When tetragonal HfO2 in P42/nmc, no. 137 is calculated with HSE06@PBE, the calculated band gap Eg is 6.33 eV. When HfO2 (monoclinic, P21/c) is measured, the band gap is 5.7 eV.
We ran PBEsol on rhombohedral In2AlGaO6 in R3, no. 146 and found that its calculated band gap Eg is 2.04 eV.
We ran r2SCAN on tetragonal KYCdN2 in P-4m2, no. 115 and found that its calculated band gap Eg is 0.39 eV.
We ran HSE06@PBE on rhombohedral GaAlO3 in R3c, no. 161 and found that its calculated band gap Eg is 5.69 eV. As measured, GaAlO3 (alloy, R-3c) has a band gap of 6.45 eV (film, XPS energy-loss onset).
We ran HSE06@PBE on tetragonal ordered Hf0.5Zr0.5S2 in I-4m2, no. 119 and found that its calculated band gap Eg is 1.44 eV.
We ran r2SCAN on cubic ordered Sc0.75Al0.25N in Pm-3m, no. 221 and found that its calculated band gap Eg is 0.78 eV.
When the (11-20) surface of delafossite CuInO2 in R-3m (8.4 Å film) is calculated with PBE, the calculated band gap Eg is 0.21 eV.
We ran SCAN on a 2D form of graphite (C) in P63/mmc, no. 194 (thickness of 2 layers) and found that its calculated band gap Eg is 0.00 eV. In experiments on C (P63/mmc), the band gap is 0.0 eV (film, 1 layer, electrical transport in field-effect transistors).
When a 2D form of MnPTe3 is calculated with PBE, the calculated band gap Eg is 0.00 eV.
When monoclinic Hf3S4Se2 in C2/m, no. 12 is calculated with rev-vdW-DF2, the calculated band gap Eg is 0.68 eV.
We ran HSEsol on the orthorhombic HfVO4(010) surface in Cmmm, no. 65 (6.6 Å thick layer) and found that its calculated band gap Eg is 1.53 eV.
We ran HSE06@PBE on the (11-20) surface of GaAlN2 in P3m1 (9.4 Å film) and found that its calculated band gap Eg is 3.62 eV.
When rhombohedral ordered Sn0.5Si0.5C in R3m, no. 160 is calculated with HSEsol, the calculated band gap Eg is 1.67 eV.
When rhombohedral In2AlGaS6 in R3, no. 146 is calculated with PBEsol, the calculated band gap Eg is 0.92 eV.
When the hexagonal ZnSe(11-20) surface (8.1 Å thick layer) is calculated with HSE06@PBE, the calculated band gap Eg is 2.99 eV. As measured, bulk ZnSe (wurtzite, P63mc) has a band gap of 2.83 eV.
When a 2D form of orthorhombic GeS (thickness of 3 layers) is calculated with HSE06@PBE, the calculated band gap Eg is 1.96 eV. Measurements on GeS (Pnma) find a band gap of 1.6 eV (nanostructure, 60 layers, absorption edge).
When a sheet of TiMoS4 in Pm (1 layer) is calculated with LDA, the calculated band gap Eg is 0.00 eV.
We ran HSE06 on a (11-20) slab of Bi (approximately 12 Å thick, with In on the outermost Bi sites) and found that its calculated band gap Eg is 0.00 eV.
We ran GW (G0W0@PBE) on tetragonal TiO2 in P42/nmc, no. 137 and found that its calculated band gap Eg is 3.93 eV. Experiment gives TiO2 (phase not stated) a band gap of 3.1 eV (298 K).
We ran SCAN on rock-salt RbF in Fm-3m and found that its calculated band gap Eg is 6.29 eV. When it is measured, the optical gap is 9.5 eV (lowest absorption peak).
When the trigonal Pb3S2Se(11-20) surface in P-3m1, no. 164 (8.6 Å thick layer) is calculated with HSE06, the calculated band gap Eg is 1.96 eV.
We ran HSE06@PBE on a 2D form of trigonal MoSeTe in P-3m1, no. 164 (thickness 1 layer) and found that its calculated band gap Eg is 1.84 eV.
We ran PBEsol on trigonal WMoSeTe3 in P3m1, no. 156 and found that its calculated band gap Eg is 0.61 eV.
When a 2D form of In3Al2GaSe6 is calculated with HSE06@PBE, the calculated band gap Eg is 2.39 eV.